Y2Ge3N4 (space group P2221); r2SCAN meta-GGA; enthalpy of formation -0.76 eV atom⁻¹
ThUTc4 (space group F-43m); r2SCAN meta-GGA; enthalpy of formation 0.00 eV atom⁻¹
TiPbO₂ (space group No. 63); r2SCAN+U+rVV10; enthalpy of formation -2.42 eV atom⁻¹
Cs₂SbBrCl₅ (space group No. 141), (102) surface plane; r2SCAN meta-GGA (remark: perhaps lowered by a distortion); γ_surf 0.10 J/m²
TiCo₃S₅ (space group No. 8); r2SCAN+rVV10; net magnetic moment μ 0.11 μB/atom
Si₂O₃NH (space group No. 144); the RPA on the volume (on r2SCAN's orbitals); V_RPA 11.34 Å^3/atom
strontium dioxide (SrO₂) (space group No. 205); r2SCAN meta-GGA; enthalpy of formation -1.99 eV atom⁻¹; vs measured: SrO2 (I4/mmm): formation enthalpy = -153.6 kcal/mol (298 K)
MnReGe₂ (space group No. 14); r2SCAN meta-GGA; net magnetic moment μ 0.00 μB/atom
Ac2Mo2O7 (space group I41/a); r2SCAN+U; bulk modulus B 173 GPa
GeSe (space group Pmn21); optB86b-vdW; volume 22.7 Å^3/atom; vs measured: GeSe (Pnma): volume = 22.91 Å³/atom (diffraction)
BiHgNa₃O (space group No. 63), (101) surface plane; r2SCAN meta-GGA (remark: perhaps lowered by a distortion); γ_surf 0.35 J/m²
Os₂V₂H₃ (space group No. 55); r2SCAN meta-GGA; bulk modulus B 297 GPa
MnV11N6 (space group Cm); r2SCAN meta-GGA; rigidity modulus 142 GPa; Young modulus 361 GPa
U₃N₅ (space group No. 43); r2SCAN meta-GGA; net magnetic moment μ 0.38 μB/atom
Ta₃AlN₆ (space group No. 146); r2SCAN meta-GGA; net magnetic moment μ 0.00 μB/atom
BiSn₂InLiCs₃ (space group No. 19); HSEsol; net magnetic moment μ 0.00 μB/atom